When CaAl4O7 (C2/c) is measured, the volume is 12.43 Å³/atom (diffraction).
Task: estimate the DFT-HSE06 result for CaAl4O7 in C2/c.
Answer: volume 12.4 Å³ per atom

Q: What does G₀W₀@r2SCAN, before the exciton give for LiCaMgSiN$_3$ in C2/m?
A: The calculated band gap by G0W0, before the exciton is 4.76 eV.

Q: What does r2SCAN+rVV10 give for the (21-34) surface of Pb2SeS in R-3m?
A: The surface energy is 0.43 J/m².

Q: What does DFT-r2SCAN give for ZrTaSb in Pnma?
A: The formation energy is -0.51 eV per atom.

Q: What does DFT-r2SCAN give for YPtSb in F-43m?
A: The shear modulus is 53 GPa and the Young's modulus is 136 GPa.

Task: estimate the DFT (LDA) result for SrCo$_2$Ge$_2$ in I4/mmm.
Answer: density 7.12 g/cm³, energy above competing phases -66 meV/atom and states at Fermi level 0.38 per eV per atom

Task: estimate the PBEsol-1/2 result for AgCdInS$_3$ in Cm.
Answer: excess of the least direct gap over the band gap in PBEsol-1/2 0.00 eV

Q: What does r2SCAN+rVV10 give for the (101) facet of La$_4$O$_4$S$_3$ in Amm2?
A: The surface energy is 0.91 J/m².

Task: estimate the r2SCAN+rVV10 result for Cs$_2$BiHgI$_6$ in Fm-3m.
Answer: density 5.23 g/cm³, energy above competing phases 60 meV/atom, cohesive energy 2.31 eV/atom and states at Fermi level 0.20 per eV per atom

Task: estimate the r2SCAN+U result for ScWO4 in P2/c.
Answer: net magnetic moment 0.00 μB per atom

Task: estimate the r2SCAN+rVV10 result for the (101) surface of LaZn2PN4 in I-42m (remark: may be polar).
Answer: surface energy 2.47 J/m²

Q: What does DFT-r2SCAN give for huntite-type DyAl$_3$(BO$_3$)$_4$ (remark: 4f moments left out)?
A: The net magnetic moment is 0.00 μB per atom.